Simulation summary

GGA-PBEsol gives F<sub>12</sub>Na<sub>2</sub>OsRu (space group C2, #5) (remark: doubtful: the run may have ended in a false, metastable or unconverged electronic or spin state) a net moment of 0.00 μB per atom.
HSE06 hybrid DFT predicts that Na4Y2ScInTe8 (space group C2/m) (remark: doubtful: the gap is so narrow that the bands may be inverted) has a hole mass (harmonic mean over directions) of 0.249 m_e.
HSE06 hybrid DFT predicts that ordered GaP<sub>0.25</sub>As<sub>0.25</sub>Sb<sub>0.5</sub> (space group Amm2, #38) (at a pressure of 1 GPa) has a lattice constant a of 4.115 Å, a lattice constant b of 8.229 Å, a lattice constant c of 11.67 Å, a density of 5.279 g/cm³, a mean distance to the nearest neighbour of 2.473 Å and a shortest distance from Ga to its first shell of neighbours of 2.414 Å.
BLYP gives CoGe<sub>3</sub>Pt<sub>4</sub> (space group I4/mmm, #139) a density of states within about 0.4 eV of the Fermi level of 0.597 states/eV per atom and a largest spin moment on one atom of 1.461 μB.
In experiments on unstrained BaSi2 (P-3m1), the volume is 25.20 Å³/atom (diffraction). GGA-PBEsol predicts that trigonal BaSi<sub>2</sub> (ε_[1-100] = -2%, uniaxial) has a volume of 24.3 Å³ per atom.
r2SCAN+rVV10 gives C18H19F2FeN6O3S2 (space group Cc) (remark: doubtful: the run may have ended in a false, metastable or unconverged electronic or spin state) a net moment of 0.10 μB per atom.
HSE06 hybrid DFT predicts that BaGe<sub>2</sub>Sm (space group Cmcm, #63) has a density of states within about 0.2 eV of the Fermi level of 0.326 states/eV per atom, a spin polarisation near the Fermi level of 24.90 % and a largest spin moment on one atom of 5.825 μB.
GGA-PBEsol gives BaCu<sub>2</sub>InS<sub>4</sub> (space group I-42m, #121) an energy of formation of -0.80 eV per atom.
RPA@r2SCAN gives Ge<sub>2</sub>Mg (space group I4/mmm, #139) (remark: doubtful: it includes the strain energy of another functional's geometry) an energy relative to the R-3m structure of 207.6 meV/atom.
r2SCAN-L gives Cr<sub>2</sub>O<sub>5</sub>Sr<sub>2</sub> (space group Pmmm, #47) (without spin polarization) (remark: doubtful) a density of states within about 0.2 eV of the Fermi level of 0.714 states/eV per atom.
r2SCAN meta-GGA predicts that AsGePPbSn (space group P1, #1) has an energy of formation of 0.03 eV per atom.
PET-OMat-S (machine-learned potential) gives Au<sub>4</sub>La<sub>3</sub>Si<sub>4</sub>Y (space group C2/m, #12) a lowest optical phonon at the zone centre (negative if imaginary) of 12.56 cm⁻¹.
BLYP predicts that Ba3Fe2GeO9 (space group P-3m1) (on the lattice of Ba3Fe2SnO9) has a net moment of 0.54 μB per atom.
GGA-PBEsol predicts that AlOSc<sub>3</sub> (space group Pm-3m, #221) (-1.5% isotropic strain within the (111) plane) has a volume of 16.0 Å³ per atom.
MACE-MPA-0 (machine-learned potential) predicts that As<sub>2</sub>Cs<sub>3</sub>In<sub>3</sub> (space group R-3m, #166) (remark: without LO-TO splitting) has a top optical phonon of 155 cm⁻¹.
r2SCAN meta-GGA predicts that MnNi<sub>3</sub>Pd (space group I4mm, #107) has a density of states within about 0.2 eV of the Fermi level of 0.670 states/eV per atom, a spin polarisation near the Fermi level of -59.30 % and a largest spin moment on one atom of 3.771 μB.
r2SCAN+D3(BJ) gives ordered NbReS<sub>3.5</sub>Te<sub>0.5</sub> (space group Pm, #6) (uniaxial ε_[010] = +1.5%, ε<sub>⊥</sub> = 0) a calculated band gap of 0.37 eV.
r2SCAN meta-GGA gives As<sub>6</sub>Ca<sub>3</sub>CoMn<sub>2</sub>Ru<sub>3</sub> (space group F222, #22) (same cell size and shape as Ca<sub>3</sub>Mn<sub>2</sub>CoRu<sub>3</sub>P<sub>6</sub>) (remark: doubtful) a density of states within about 0.4 eV of the Fermi level of 0.436 states/eV per atom, a spin polarisation near the Fermi level of -17.51 % and a largest spin moment on one atom of 2.294 μB.
GGA-PBEsol predicts that Ag<sub>3</sub>AsS<sub>3</sub>Te (space group R3m, #160) has a volume of 32.1 Å³ per atom.
PET-OMat-S (machine-learned potential) gives Ti5Mn3 (space group P4/mmm) a bulk modulus of 136 GPa.
GGA-PBEsol gives CoH<sub>6</sub>La (space group R-3m, #166) a bulk modulus of 77 GPa.
r2SCAN meta-GGA gives GeMnZn (space group P4/nmm, #129) (remark: not the ground state) a density of states within about 0.2 eV of the Fermi level of 0.413 states/eV per atom, a spin polarisation near the Fermi level of -7.64 % and a largest spin moment on one atom of 3.381 μB.
LAK gives ordered AlAs<sub>0.75</sub>Sb<sub>0.25</sub> (space group R3m, #160) (ε_[0001] = -2%, uniaxial) (remark: doubtful) a mean electron mass of 0.35 electron masses.
HSE06 hybrid DFT predicts that Mo<sub>2</sub>NbW<sub>5</sub> (space group P4/mmm, #123) has a density of states within about 0.4 eV of the Fermi level of 0.330 states/eV per atom.
r2SCAN meta-GGA gives CaClCs<sub>2</sub>I<sub>3</sub> (space group Immm, #71) a volume of 46.7 Å³ per atom.
HSE06 hybrid DFT predicts that Cs<sub>3</sub>KO<sub>6</sub>Rb<sub>2</sub> (space group Imm2, #44) (-1.2% isotropic strain within the (001) plane) has a lattice constant a of 6.226 Å, a lattice constant b of 12.57 Å, a lattice constant c of 7.355 Å, a density of 4.066 g/cm³, a mean distance to the nearest neighbour of 2.164 Å and a shortest distance from Rb to its first shell of neighbours of 2.809 Å.
In experiments on K2O4Te (Pnma), the volume is 18.52 Å³/atom (diffraction). SevenNet-0 (machine-learned potential) predicts that K<sub>2</sub>O<sub>4</sub>Te (space group I4/mmm, #139) has a volume of 15.7 Å³ per atom.
MACE-MPA-0 (machine-learned potential) predicts that Cu<sub>4</sub>NiS<sub>5</sub> (space group I-4, #82) has an elastic constant C44 of 32.58 GPa, a Poisson's ratio (Hill average) of 0.371, a longitudinal speed of sound in a polycrystal of 4.814 km/s, a transverse speed of sound in a polycrystal of 2.183 km/s and an elastic Debye temperature of 281.3 K.
r2SCAN meta-GGA gives N<sub>5</sub>VW<sub>3</sub> (space group Cm, #8) a mean distance from the W site to its 6 nearest neighbours of 2.122 Å.
GGA-PBEsol gives Al<sub>5</sub>NiRu<sub>4</sub> (space group C2/m, #12) a volume of 12.9 Å³ per atom.
GFN1-xTB (tight binding) predicts that 2H-WS2 (space group P63/mmc) (+2.4% shear strain between [1-100] and [0001]) (remark: doubtful: it relaxed to a cell whose proportions differ from the given one's by over 8%) has an energy relative to the unstrained cell of 0.372 meV/atom and a shear stress of 0.282 GPa.
GGA-PBEsol predicts that AgAl<sub>2</sub>Ba<sub>2</sub>O<sub>6</sub> (space group C2/m, #12) has a reflectance at 589 nm of 12.29 %, a refractive index at 589 nm of 2.073, an extinction coefficient at 589 nm of 0.104, a refractive index at 193 nm of 2.064 and an extinction coefficient at 193 nm of 0.833.